First-principles data

Co7Hf [P-6m2] / DFT-HSE06 (remark: doubtful: it relaxed to a cell whose proportions differ from the given one's by over 8%; without LO-TO splitting) / highest Γ-point phonon frequency 586 1/cm
C28H18N2O2 [P21/c], pressurized to 4.5 GPa / rVV10 (remark: without LO-TO splitting) / highest Γ-point phonon frequency 3388 1/cm; vs experiment: C28H18N2O2 (P21/c) at ambient pressure: highest zone-centre phonon = 3376 cm⁻¹ (powder, infrared absorption in KBr)
CS2 (carbon bisulfide) [P42/mnm] / DFT (LDA) (remark: without LO-TO splitting) / highest Γ-point phonon frequency 1531 1/cm; vs experiment: CS2 (Cmce): highest zone-centre phonon = 1530 cm⁻¹ (ATR infrared)
Zn2Cd3MgO6 [Cm] / MACE-MPA-0 (machine-learned potential) (remark: without LO-TO splitting) / highest Γ-point phonon frequency 550 1/cm
Al5Co6Si [Cmmm] / DFT-PBEsol (remark: without LO-TO splitting) / highest Γ-point phonon frequency 402 1/cm
Cs3RbBr4 [Im-3m] / rev-vdW-DF2 (remark: without LO-TO splitting) / highest Γ-point phonon frequency 97 1/cm
C22H18Cl2N2Pd [P-1], pressurized to 6 GPa / SevenNet-l3i5+D3(BJ) (machine-learned potential) (remark: without LO-TO splitting) / highest Γ-point phonon frequency 3334 1/cm
L10 NiFe [P4/mmm], +2.25% uniaxial strain along [110] / CHGNet 0.3.0 (machine-learned potential) (remark: without LO-TO splitting) / highest Γ-point phonon frequency 157 1/cm